At the PET-OMat-S (machine-learned potential) level, Pd2Fe7 (space group P-31m, trigonal) (using the Co2Fe7 cell parameters) shows a lowest optical phonon at the zone centre (negative if imaginary) of 127.3 cm⁻¹. At the PBEsol+DMFT level, full-Heusler MnFe2Si shows a largest lasting moment of a d shell in the paramagnet of 2.665 μB and a largest instantaneous moment of a d shell of 3.010 μB. According to DFT-HSE06, Rh2ZnAl (space group Fm-3m, cubic) (ε_[001] = +2%, uniaxial) has a theoretical band gap of 0.00 eV. At the SevenNet-0 (machine-learned potential) level, Ga4GeAs2Se (space group I-42m, tetragonal) shows an elastic constant C44 of 21.65 GPa, a Poisson's ratio (Hill average) of 0.319, a longitudinal speed of sound in a polycrystal of 3.821 km/s, a transverse speed of sound in a polycrystal of 1.968 km/s and an elastic Debye temperature of 227.5 K. According to HISS, LaCuS2 (space group P3m1) has a theoretical band gap of 3.13 eV. According to DFT-r2SCAN, In5Ga2AsSb6 (space group R3m, rhombohedral) (remark: without LO-TO splitting) has a top optical phonon of 238 cm-1. At the r2SCAN+rVV10 level, graphite (C) (space group P6_3/mmc, hexagonal) (uniaxially strained by +2% along [1-100], zero transverse strain) shows an energy relative to the unstrained cell of 11.67 meV/atom and a uniaxial stress, positive in tension of 21.08 GPa. According to DFT-r2SCAN, Nb5Mo3 (space group P4/mmm, tetragonal) ((100) biaxial strain, ε = +2%) has a lowest optical phonon at the zone centre (negative if imaginary) of 35.39 cm⁻¹. At the PET-OMat-S (machine-learned potential) level, Cd2SnSiP4 (space group I-4, tetragonal) ((110) biaxial strain, ε = +2.4%) shows an energy relative to the unstrained cell of 10.36 meV/atom and a mean in-plane stress, positive in tension of 2.829 GPa. According to DFT-HSE06, MgCd2STe2 (space group P3m1, trigonal) has a volume of 31.0 Å³/atom. According to r2SCAN+rVV10, omega-Ti has a density of states within about 0.2 eV of the Fermi level of 0.833 states/eV per atom and a mean Fermi velocity of 2.178 10⁵ m/s. At the DFT-r2SCAN level, VMo3Cu4Al4 (space group I4mm) (at 16 GPa) (remark: without LO-TO splitting) shows a top optical phonon of 361 cm-1. At the DFT-PBEsol level, CaZrB4 (space group P6/mmm, hexagonal) shows a lowest optical phonon at the zone centre (negative if imaginary) of 196.7 cm⁻¹, a resistivity from phonons at 300 K (in the basal plane) of 13.19 μΩ cm, an electron-phonon coupling constant λ of 0.324 and an electrons' mean free path at 300 K of 11.33 nm. According to HISS, BaV2O6 (space group Pbam, orthorhombic) has a theoretical smallest direct gap of 4.305 eV. In the lab, Ba4Ta2O9 (P63/m) shows a volume of 17.83 Å³/atom (diffraction). At the DFT-PBEsol level, γ-Ba4Ta2O9 (space group P6_3/m, hexagonal) shows a volume of 17.4 Å³/atom. According to SCAN+rVV10, CaPbF6 (space group Fm-3m, cubic) has a theoretical smallest direct gap of 4.429 eV.